compound & space group & system & method & remark & result & expt. \\
\hline
Fe3Ir8 & C2/m, monoclinic & - & r2SCAN & - & calculated band gap 0.00 eV & - \\
BaPbSn2O6 & Pmm2 & -1.5% biaxial strain in the (010) plane & SevenNet-l3i5 (machine-learned potential) & - & energy relative to the unstrained cell 5.691 meV/atom; mean in-plane stress, positive in tension -4.320 GPa & - \\
Ga2Al6N6AsP & Cm, monoclinic & +1% uniaxial strain parallel to [100] & HSE06 & - & calculated smallest direct gap 0.356 eV & - \\
Hf4FeCuP2 & Pm, monoclinic & +2% uniaxial strain parallel to [001] & r2SCAN & - & lattice constant a 5.162 Å; lattice constant b 3.538 Å; lattice constant c 7.588 Å; density 11.37 g/cm³; mean distance to the nearest neighbour 2.471 Å; shortest distance from Hf to its first shell of neighbours 2.577 Å & - \\
Co8Ag & I4/mmm & - & EAM (force field) & - & bulk modulus 162 GPa & - \\
TiCoNi2 & P4/mmm, tetragonal & - & WC & - & volume 11.2 Å³/atom & - \\
TaW2Mo5 & P4_2/mmc, tetragonal & - & r2SCAN & - & calculated band gap 0.00 eV & - \\
Hf4MnPd3 & P4/mmm, tetragonal & - & HSE06 & - & formation energy -0.43 eV/atom & - \\
C8H7BrSe2 & P-1, triclinic & - & rVV10 & without LO-TO splitting & highest zone-center phonon frequency 3146 cm-1 & - \\
Cu3P2O8 & P-1, triclinic & - & r2SCAN & not the ground state & lattice constant a 4.848 Å; lattice constant b 5.345 Å; lattice constant c 6.176 Å; density 4.449 g/cm³; mean distance to the nearest neighbour 1.629 Å & a = 4.853, b = 5.285, c = 6.182 Å (X-ray diffraction, on the paper's own axes) \\
Zn2HfPbO6 & R3, rhombohedral & keeping the Zn2HfSnO6 lattice & HSE06 & - & calculated band gap 2.74 eV & - \\
TiCu2Ga5 & I4/mmm, tetragonal & - & PBEsol & - & density of states within about 0.2 eV of the Fermi level 0.294 states/eV per atom & - \\
ordered Cs0.5K0.5PbAs & P3m1, trigonal & - & r2SCAN & - & hole mass (harmonic mean over directions) 0.416 m_e; shear modulus (Hill average) 13.41 GPa; Young's modulus (Hill average) 33.69 GPa; elastic constant C11 44.06 GPa; elastic constant C12 16.11 GPa & - \\
ordered Ga0.6Al0.4P0.8As0.2 & R3m, rhombohedral & biaxial ε_∥ = +1%, (0001) plane & HSE06 & - & calculated smallest direct gap 2.288 eV & - \\
Pd2CuGa & P4/mmm & +0.8% biaxial strain in the (001) plane & r2SCAN & - & volume 13.8 Å³/atom & - \\
NaBa3Ta2O9 & P-3m1, trigonal & - & MACE-MPA-0 (machine-learned potential) & - & bulk modulus 99 GPa & - \\